How well do first-principles methods describe Mo3S3Br (R-3)?

Lattice constant a. Calculations give 9.611 Å with r²SCAN. Experiment gives 9.545 Å (diffraction) and 9.55 Å.

Lattice constant c. Calculations give 10.45 Å with r²SCAN. In the lab it is 10.36 Å and 10.357 Å (diffraction).

Volume. Calculations give 19.4 Å³/atom with optB86b-vdW, 19.89 Å³/atom with r²SCAN and 19.45 Å³/atom with r²SCAN+rVV10. Measurements give 19.46 Å³/atom (diffraction).